crystal	space group	case	method	remark	result	experimental value
Lu17Al15O48	P-1	-	DFT-r2SCAN	-	formation energy ΔEcp relative to the most competing phases 31 meV per atom	-
LaAg3Sb2S6	R3	-	r2SCAN+rVV10	-	formation enthalpy -0.62 eV per atom	-
Ti3Cr3O(211) slab	Fd-3m	NSP calculation	DFT-PBEsol	-	E_surf 2.91 J m⁻²	-
LiTaIr3	R-3m	-	DFT-r2SCAN	-	G 88 GPa; Young's modulus 230 GPa	-
Sr3TeO6	P21/c	-	r2SCANh	-	theoretical band-gap energy 5.08 eV	-
Ba2PdPb	P21/m	-	DFT-PBEsol	-	mass per unit volume 6.99 g/cm³; D(EF) 0.10 per eV per atom	-
Ac2CdAs4	P21	-	DFT-r2SCAN	-	formation enthalpy -1.05 eV per atom	-
LiBaAgGeS4	P-421m	-	r2SCAN+rVV10	-	mass per unit volume 4.14 g/cm³; formation energy ΔEcp relative to the most competing phases -2 meV per atom; cohesive energy 4.12 eV per atom	-
RbAgZrSeS2(010) slab	Cmcm	-	r2SCAN+rVV10	-	E_surf 0.39 J m⁻²	-
MgZn2Be2Te5	I-4m2	-	DFT-r2SCAN	-	cell volume per atom 27.1 Å3/atom	-
ZnV2O6	Cmce	-	DD-RSH-CAM with spin-orbit coupling	-	theoretical DD-RSH-CAM Eg(min. direct) − Eg(fundamental) 0.01 eV	-
ScMoCo2SiAs	Pmn21	-	r2SCAN+rVV10	-	K0 191 GPa	-
Nb5V7O30	Pm	-	DFT-HSE06	-	theoretical minimum direct band gap 3.22 eV	-
Ti7Al13(101) slab	Pmmm	-	DFT-r2SCAN	-	E_surf 1.97 J m⁻²	-
Ag2BiCuAl4O12	P-1	-	DFT-HSE06	-	theoretical band-gap energy 1.85 eV	-
YSn2O3Cl	P4/nmm	-	r2SCAN+rVV10	-	G 35 GPa; Young's modulus 86 GPa	-
V3N2	R-3c	neutral nitrogen-site vacancy	DFT-r2SCAN	-	vacancy-induced change in total magnetic moment 0.00 μ_B	-
Ba2O(O2)	Pbcn	(001) face	DFT-r2SCAN	-	E_surf 0.40 J m⁻²	-
FeGa2S4	I-4	neutral gallium-site vacancy	DFT-r2SCAN	-	vacancy-induced change in total magnetic moment 0.11 μ_B	-
Na2BiNbO6	R3	-	DFT-HSE06	-	theoretical band-gap energy 2.92 eV	-
SnSbF7	P-1	-	DFT-r2SCAN	-	cell volume per atom 14.5 Å3/atom	-
Ba9Sc2Hf6O23F2	I4/mmm	-	DFT-r2SCAN	-	formation enthalpy -3.65 eV per atom	-
O3-NaScO2	-	-	G0W0 with the Bethe-Salpeter equation (from r2SCAN)	estimated for the indirect exciton, with the direct one at 6.37 eV	theoretical optical band gap (G0W0-BSE) 5.67 eV	-
Zn4Be12PoSe15	R3m	NSP calculation	r2SCANh	-	formation enthalpy -0.87 eV per atom	-
BiReO5	P-1	-	rev-vdW-DF2	-	formation enthalpy -1.59 eV per atom	-
Mg3Ni3Al2	R-3m	(01-15) surface, no spin	DFT-r2SCAN	-	E_surf 1.59 J m⁻²	-
PbHg10Ge4Te20(103) slab	I-4	-	DFT-r2SCAN	perhaps lowered by a distortion	E_surf 0.26 J m⁻²	-
Ruddlesden-Popper Sr2TiO4	I4/mmm	-	DD-r2SCANH with spin-orbit coupling	-	theoretical band-gap energy 4.33 eV	optical gap = 3.46 eV (from a Tauc plot for an indirect gap, at an unstated temperature, by diffuse reflectance, on a powder)
Cs3Ni2Se4	P-1	-	DFT-r2SCAN	the magnetic order is undecided	largest local moment 0.45 μ_B; magnetization 0.00 T; energy of the lowest non-ferromagnetic order relative to the ferromagnetic state -0.3 meV per magnetic atom	-
Sr2(CN2)F2	Cmce	-	r2SCAN+rVV10	-	formation enthalpy -2.41 eV per atom	-
Ca2Ni17	R-3m	-	DFT-r2SCAN	-	cell volume per atom 12.4 Å3/atom	-
Li2Mg2O3	R-3m	-	DFT-r2SCAN	-	formation enthalpy -2.52 eV per atom	-